stannite Cu2HgGeS4: theory against experiment

### Volume
| source | value | notes |
|---|---|---|
| GGA-PBE | 20.54 Å³/atom | calculated |
| SevenNet-0 (machine-learned potential) | 20.47 Å³/atom | calculated |
| PBE0 | 20.06 Å³/atom | calculated |
| r2SCAN+SOC | 19.83 Å³/atom | calculated |
| DFT-LDA | 18.94 Å³/atom | calculated |
| GGA-PBEsol | 19.46 Å³/atom | calculated |
| r2SCAN+D3(BJ)+SOC | 19.5 Å³/atom | calculated |
| HSE | 20.18 Å³/atom | calculated |
| r²SCAN | 19.89 Å³/atom | calculated |
| vdW-DF-C09 | 20.04 Å³/atom | calculated |
| optPBE-vdW | 20.93 Å³/atom | calculated |
| AM05 | 19.95 Å³/atom | calculated |
| HSE12+SOC | 20.07 Å³/atom | calculated |
| SevenNet-l3i5 (machine-learned potential) | 20.48 Å³/atom | calculated |
| expt. | 19.84 Å³/atom | diffraction |

### Melting point
| source | value | notes |
|---|---|---|
| GGA-PBEsol | 962.8 K | calculated |
| expt. | 936 °C, or 1209 K | congruent |
| expt. | 907 °C, or 1180 K | congruent |

### Density
| source | value | notes |
|---|---|---|
| r2SCAN+rVV10 | 5.59 g/cm³ | calculated |
| r²SCAN | 5.515 g/cm³ | calculated |
| r2SCANh | 5.53 g/cm³ | calculated |
| GGA-PBEsol | 5.625 g/cm³ | calculated |
| HSE | 5.44 g/cm³ | calculated |
| GGA-PBE | 5.34 g/cm³ | calculated |
| expt. | 5.5339 g/cm³ | tetragonal, low-temperature modification, X-ray density |
| expt. | 5.53 g/cm³ | stannite, 300 K, X-ray |

### Lattice constant c
| source | value | notes |
|---|---|---|
| HSE | 10.6 Å | calculated |
| r²SCAN | 10.49 Å | calculated |
| GGA-PBEsol | 10.46 Å | calculated |
| expt. | 10.55 Å | stannite, 300 K |
| expt. | 10.532 Å | powder X-ray diffraction |
| expt. | 10.542 Å | diffraction |

### Lattice constant a
| source | value | notes |
|---|---|---|
| HSE | 5.519 Å | calculated |
| GGA-PBEsol | 5.463 Å | calculated |
| r²SCAN | 5.507 Å | calculated |
| expt. | 5.49 Å | stannite, 300 K |
| expt. | 5.487 Å | diffraction |
| expt. | 5.487 Å | stannite, 300 K |